Lattice constant a, by material and method

half-Heusler MgAuSn
- calculated, r2SCAN: 6.441 Å
- calculated, PBEsol: 6.416 Å
- calculated, PBE: 6.51 Å
- experiment: 6.41 Å (diffraction)

YGa6 (P4/nbm)
- calculated, PBEsol: 5.863 Å
- calculated, r2SCAN: 5.925 Å
- experiment: 5.947 Å (diffraction)

Zn4InGaO7 (P63/mmc)
- calculated, PBE: 3.325 Å
- calculated, PBEsol: 3.284 Å
- calculated, r2SCAN: 3.279 Å
- experiment: 3.285 Å (single crystal, single-crystal XRD)

β-LiPb (Pm-3m)
- calculated, r2SCAN: 3.541 Å
- calculated, PBE: 3.564 Å
- calculated, PBEsol: 3.507 Å
- experiment: 3.52 Å (CsCl type)
- experiment: 3.561 Å (B2)

half-Heusler MnNiSb
- calculated, revPBE: 5.953 Å
- calculated, PBE: 5.909 Å
- calculated, r2SCAN: 5.892 Å
- calculated, r2SCANh: 5.901 Å
- calculated, HSE06: 5.931 Å
- calculated, optB88-vdW: 5.908 Å
- calculated, vdW-DF-cx: 5.84 Å
- calculated, r2SCAN+D3: 5.858 Å
- experiment: 5.905 Å (diffraction)
- experiment: 5.927 Å (half-Heusler C1b)
- experiment: 5.915 Å (MgAgAs type)
- experiment: 5.903 Å (bulk)

Zr4Ni2N (Fd-3m)
- calculated, r2SCAN: 12.19 Å
- experiment: 12.17 Å (eta (filled Ti2Ni type))

TbTlSe2 (R-3m)
- calculated, PBEsol: 4.128 Å
- experiment: 4.21 Å (α-NaFeO2 type)

CoI2 (P-3m1)
- calculated, rev-vdW-DF2: 3.848 Å
- experiment: 3.96 Å
- experiment: 3.968 Å (CdI2 type)

TaNi6Al (P63/mmc)
- calculated, PBE: 5.114 Å
- experiment: 5.122 Å (hexagonal D0_24, polycrystal, phase within multiphase Ni-Al-Ta alloy, composition near nominal, X-ray diffraction)
- experiment: 5.087 Å (hexagonal D0_24, polycrystal, phase within multiphase Ni-Al-Ta alloy, composition near nominal, X-ray diffraction)

YV6Sn6 (P6/mmm)
- calculated, r2SCAN: 5.477 Å
- calculated, PBE: 5.508 Å
- experiment: 5.52 Å (MgFe6Ge6-type hexagonal, single crystal, 300 K, single-crystal X-ray diffraction)
- experiment: 5.527 Å (single crystal, single-crystal X-ray diffraction)

Nd3PbN (Pm-3m)
- calculated, PBEsol: 4.897 Å
- experiment: 5.067 Å (cubic antiperovskite)

CePd2Al3 (P6/mmm)
- calculated, PBEsol: 5.381 Å
- experiment: 5.452 Å (diffraction)

D1a MoNi4
- calculated, r2SCAN: 5.671 Å
- calculated, PBEsol: 5.652 Å
- calculated, PBE: 5.731 Å
- experiment: 5.73 Å (D1a)
- experiment: 5.72 Å (D1a)

K2ZnF4 (I4/mmm)
- calculated, HSE06: 4.087 Å
- calculated, PBEsol: 4.067 Å
- calculated, r2SCAN: 4.047 Å
- experiment: 4.058 Å (K2NiF4 type)
- experiment: 4.056 Å (298 K, powder X-ray diffraction)

PrCr4Al8 (I4/mmm)
- calculated, PBE: 9.033 Å
- experiment: 9.033 Å (CeMn4Al8 type)

rock-salt ScN (Fm-3m)
- calculated, PBE0: 4.488 Å
- calculated, PBEsol: 4.466 Å
- calculated, PBE: 4.511 Å
- calculated, r2SCAN: 4.51 Å
- calculated, LDA: 4.427 Å
- calculated, r2SCAN0: 4.485 Å
- calculated, r2SCANh: 4.493 Å
- calculated, revPBE+D3: 4.457 Å
- experiment: 4.505 Å (NaCl type)